Benchmark for CaI2 (P-3m1)

Lattice constant a
- calculated, BEEF-vdW: 4.588 Å
- calculated, SCAN: 4.504 Å
- calculated, hybrid DFT (HSE06): 4.535 Å
- calculated, r2SCAN0: 4.52 Å
- calculated, DFT (PBE): 4.543 Å
- calculated, r2SCANh: 4.52 Å
- calculated, OFR2: 4.437 Å
- calculated, DFT (PBEsol): 4.434 Å
- calculated, DFT (LDA): 4.35 Å
- calculated, PBE0: 4.535 Å
- calculated, revPBE+D3: 4.417 Å
- calculated, DFT (r2SCAN): 4.516 Å
- calculated, rev-vdW-DF2: 4.457 Å
- calculated, vdW-DF-cx: 4.436 Å
- lab: 4.48 Å (CdI2 type)

Band gap
- calculated, r2SCAN+D4: 4.02 eV
- calculated, DFT (PBE): 3.90 eV
- calculated, vdW-DF3-opt2: 3.31 eV
- calculated, evGW0, on the r2SCAN+rVV10 structure: 6.47 eV
- calculated, GW (G0W0@r2SCAN): 6.10 eV
- calculated, DD-r2SCANH with spin-orbit coupling: 5.42 eV
- calculated, DD-r2SCANH with spin-orbit coupling, on the r2SCAN+rVV10 structure: 5.42 eV
- calculated, DFT (PBEsol): 3.48 eV
- calculated, PBE0, on the r2SCAN+rVV10 structure: 5.26 eV
- calculated, PBE0: 5.73 eV
- calculated, GLLB-SC, on the r2SCAN+rVV10 structure: 5.98 eV
- calculated, PBE+D3: 3.42 eV
- calculated, HLE17, on the r2SCAN+rVV10 structure: 4.15 eV
- calculated, revPBE+D3: 3.45 eV
- lab: 6.0 eV

Density
- calculated, vdW-DF-cx: 4.1 g/cm³
- calculated, HSE06+D3: 4.27 g/cm³
- calculated, r2SCAN+rVV10: 4.05 g/cm³
- calculated, rev-vdW-DF2: 4.08 g/cm³
- calculated, vdW-DF3-opt2: 4.14 g/cm³
- calculated, PBE+D3(BJ): 4.14 g/cm³
- calculated, DFT (PBE): 3.47 g/cm³
- lab: 4 g/cm³ (hexagonal)

Cohesive energy
- calculated, AFQMC, on the r2SCAN+rVV10 structure: 3.42 eV/atom
- calculated, DFT (PBE): 3.16 eV/atom
- calculated, r2SCAN+rVV10: 3.56 eV/atom
- calculated, diffusion Monte Carlo, on the r2SCAN+rVV10 structure: 3.41 eV/atom
- calculated, RPA, on the r2SCAN+rVV10 structure: 3.17 eV/atom
- calculated, DFT (r2SCAN): 3.39 eV/atom
- lab: 224.7 kcal/mol, or 3.248 eV per atom
- lab: 227.5 kcal/mol, or 3.288 eV per atom (298 K)
- lab: 3.18 eV per atom (heats of formation)

Formation energy
- calculated, rVV10: -1.641 eV/atom
- calculated, hybrid DFT (HSE06): -1.812 eV/atom
- calculated, HSEsol: -1.807 eV/atom
- calculated, SCAN: -1.806 eV/atom
- calculated, DFT (PBEsol): -1.629 eV/atom
- calculated, OFR2: -1.71 eV/atom
- calculated, rev-vdW-DF2: -1.669 eV/atom
- calculated, DFT (PBE): -1.65 eV/atom
- calculated, DFT (LDA): -1.648 eV/atom
- calculated, r2SCAN+D4: -1.868 eV/atom
- calculated, MS2: -1.711 eV/atom
- calculated, vdW-DF2: -1.742 eV/atom
- calculated, PBE0: -1.83 eV/atom
- calculated, DFT (r2SCAN): -1.866 eV/atom
- lab: -533 kJ/mol, or -1.84 eV/atom (formation enthalpy, 298 K)
- lab: -535.1 kJ/mol, or -1.849 eV/atom (formation enthalpy, 298 K)
- lab: -535.9 kJ/mol, or -1.851 eV/atom (formation enthalpy, 298 K)
- lab: -533 kJ/mol, or -1.841 eV/atom (formation enthalpy, hexagonal, 298 K)

Lattice constant c
- calculated, r2SCAN+D4: 7.055 Å
- calculated, DFT (PBE): 7.864 Å
- calculated, r2SCAN+D3: 7 Å
- calculated, HSEsol: 7.151 Å
- calculated, hybrid DFT (HSE06): 7.721 Å
- calculated, vdW-DF-cx: 6.982 Å
- calculated, DFT (PBEsol): 7.092 Å
- calculated, vdW-DF3-opt2: 6.906 Å
- calculated, revPBE+D3: 6.856 Å
- calculated, BEEF-vdW: 7.387 Å
- calculated, PBE0: 7.71 Å
- calculated, vdW-DF2: 7.14 Å
- calculated, DFT (LDA): 6.761 Å
- calculated, DFT (r2SCAN): 7.25 Å
- lab: 6.96 Å (diffraction)
- lab: 6.964 Å (hexagonal)
- lab: 6.97 Å (CdI2 type (C6))